* GePdS6Sb2 [#5]: r2SCAN+rVV10 ΔHf -0.3 eV per atom
* SrCu2Sn2 [C2/m]: the learned potential PET-MAD, at its own relaxed structure and not DFT's volume V after geometry optimisation with a machine-learned force field 22.36 Å³ per atom, ML-potential energy of formation for structures optimised with the same potential -0.378 eV per atom, ML-potential decomposition energy (negative if stable, all structures relaxed with the same potential) 2 meV/atom
* Ba3Nb2O8 [#15]: r2SCAN ΔHf -3.2 eV per atom
* Al3Co8Fe4P [#123]: r2SCAN atomic volume 11 Å³ per atom
* Bi2MnO4 [#14]: r2SCAN compression modulus 36 GPa
* Ag22Cd17S8 [#115]: r2SCAN+rVV10 shear modulus G 23 GPa, tensile modulus 64 GPa
* Pd4H3 [Pm-3m]: r2SCAN magnetization M 0.0 μ_B/atom
* CaF2OPt [#40]: r2SCAN calculated energy gap 2.3 eV
* NiFe2O4 [Ima2]: r2SCAN+U calculated smallest direct band-gap energy Eg,dir 1.90 eV
* K2Se3Ti [#36]: r2SCANh calculated smallest direct band-gap energy Eg,dir 1.73 eV, calculated Eg (with SOC) 1.71 eV, mass per unit volume 3.33 g/cc, energy relative to the most stable decomposition products -18 meV/atom
* Fe2Pa [#227]: r2SCAN, harmonic minimum optical phonon frequency at q = 0 (r2SCAN, imaginary given as negative) 95 cm-1, highest optical phonon frequency at the Gamma point calculated with r2SCAN without LO/TO splitting 297 cm-1, softest cell-doubling zone-boundary phonon in r2SCAN (imaginary frequencies given as negative) 50 cm-1, frequency of the leading phonon instability in r²SCAN (negative, 0 if no mode is unstable) 0 cm-1, phonon cutoff frequency from r2SCAN 297 cm-1, r²SCAN mean phonon frequency 146 cm-1
* TiVCrC [P4/nmm], (112) surface: r2SCAN WF 3.9 eV
* Cu3O5Sn [#33]: r2SCAN+U largest atom-resolved magnetic moment 0.70 μB, saturation magnetic polarisation Js 0.00 T, energy by which FM order is favored over the best competing order -4 meV per magnetic atom
* MoNa4Se5 [#1]: r2SCAN ΔHf -0.9 eV per atom
* Co8GeNi(151) slab [#65]: r2SCAN surface formation energy 2.0 J m-2
* BO4V [#20]: HSE06 atomic volume 15 Å³ per atom
* ScSn2Bi3 [R3m]: r2SCAN+rVV10 calculated energy gap 0.0 eV
* In2O5Sn [#9]: r2SCAN+rVV10 ΔHf -1.9 eV per atom
* Co2PdPt [#187]: r2SCAN largest atom-resolved magnetic moment 2.16 μB, saturation magnetic polarisation Js 1.02 T, abs((N_↑ − N_↓)/(N_↑ + N_↓)) at EF 68 %, energy by which FM order is favored over the best competing order 148 meV per magnetic atom
* SSnZn [#164]: r2SCAN+rVV10 magnetization M 0.0 μ_B/atom
* CdPo(010) slab [#58]: PBEsol ionization potential (IP) 5.0 eV
* Al3O6Y [#26]: HSE06 calculated energy gap 6.2 eV
* cubic antiperovskite Mg3NSb: DD-RSH-CAM with spin-orbit coupling calculated energy gap 1.2 eV [measured: Mg3NSb (Pm-3m): smallest direct gap = 1.3 eV (film, 295 K, optical absorption onset)]
* Fe2MoO4 [C2/m]: r2SCAN+U (remark: the magnetic order is undecided) largest atom-resolved magnetic moment 3.73 μB, saturation magnetic polarisation Js 0.15 T, energy by which FM order is favored over the best competing order -205 meV per magnetic atom [measured: Fe2MoO4 (inverse spinel, Fd-3m): saturation moment per atom = 0.0257 μB (0 K)]
* Hf2Ti2VMn6Si [P-3m1]: r2SCAN atomic volume 15 Å³ per atom
* NiO5ZnZr [#2]: r2SCAN+U ΔHf -2.1 eV per atom
* GaN6Nb3 [#22]: r2SCAN ΔHf -0.7 eV per atom
* Cu2In2MnO6Zn [#6]: r2SCAN+U shear modulus G 30 GPa, tensile modulus 83 GPa
* Mn4Si3 [#220]: r2SCAN magnetization M 1.7 μ_B/atom
* FeInIrS5 [P2/m]: HSE06+D3 magnetization M 0.0 μ_B/atom
* As2Ba2Cu5Ge2Mn2 [#139]: r2SCAN largest atom-resolved magnetic moment 3.93 μB, saturation magnetic polarisation Js 0.00 T, abs((N_↑ − N_↓)/(N_↑ + N_↓)) at EF 0.00 %, energy by which FM order is favored over the best competing order -427 meV per magnetic atom
* YPtIn [Pnma], (210) surface: r2SCAN WF 3.7 eV